Computed values

formula  space group  case  theory  remark  result  lab value
SnHfS2Se2  -  2D sheet, using the TiSnS2Se2 cell parameters  DFT-LDA  -  DOS near E_F (about ±0.2 eV) 0.177 states/eV per atom  -
SnCl5  -  2D sheet  DFT (PBEsol)  -  ΔH_f -0.42 eV atom⁻¹  -
SnSi3  P21/m, #11  using the GeSi3 cell parameters  DFT (r2SCAN)  doubtful  DOS near E_F (about ±0.2 eV) 0.135 states/eV per atom  -
AlGaP2  P3m1, #156  -  PET-MAD-S 1.6 (machine-learned potential)  -  atomic volume 20.4 Å3/atom  -
WTi  Cmmm, #65  biaxial ε_∥ = +1%, (001) plane  DFT (PBEsol)  -  d_max from Ti to its first coordination shell 2.779 Å; lattice strain Δd/d_0 of the (001) planes -1.113 %  -
InN (indium nitride)  -  -  DFT (PBEsol)  -  atomic volume 15.4 Å3/atom  volume 15.39 Å³/atom (diffraction)
CsNC  Amm2, #38  -  PBEsol+D3(BJ)  -  atomic volume 23.3 Å3/atom  -
A15 Ta3Ge  -  -  MACE-MPA-0 (machine-learned potential)  -  atomic volume 16.7 Å3/atom  -
LuScO3  I4/mcm, #140  -  PBE0  -  calculated direct gap E_g,dir 3.694 eV  -
h-BN  P63/mmc  -  r2SCANh  -  calculated band gap E_g 4.87 eV  band gap 5.8 eV (hexagonal (h-BN), reflection)
4H-ZnS  P63mc  -4.5% biaxial strain in the (0001) plane  GW (G0W0 from PBE)  -  calculated direct gap E_g,dir 3.065 eV  unstrained ZnS (4H, P63mc): band gap 3.85 eV
Co6ZrGe6  P6/mmm, #191  biaxial ε_∥ = +1.6%, (11-20) plane  DFT-LDA  -  DOS near E_F (about ±0.4 eV) 0.761 states/eV per atom; strain energy 8.524 meV atom⁻¹; average in-plane stress (tensile positive) 6.639 GPa  -
NiFe2Mn  C2/m, #12  biaxial ε_∥ = -1%, (001) plane  DFT (PBEsol)  doubtful  atomic volume 10.2 Å3/atom  -
Sn2ZrAg2Sr  R3m, #160  +1.6% biaxial strain in (0001), no Poisson relaxation  TPSS  -  DOS near E_F (about ±0.2 eV) 0.219 states/eV per atom  -
Cu3Au-type InPt3  -  -  SCAN  -  DOS near E_F (about ±0.2 eV) 0.664 states/eV per atom; mean magnitude of the group velocity on the Fermi surface 4.101 10⁵ m/s  -
ZnMgO2  R3m, #160  -  MACE-MPA-0 (machine-learned potential)  -  K_0 121 GPa  -